How well do first-principles methods describe Bi2P4O13 (C2/c)?

### Volume
| source | value | notes |
|---|---|---|
| HSE | 14.17 Å³/atom | calculated |
| r²SCAN | 13.94 Å³/atom | calculated |
| r2SCAN+rVV10 | 13.64 Å³/atom | calculated |
| experiment | 13.81 Å³/atom | diffraction |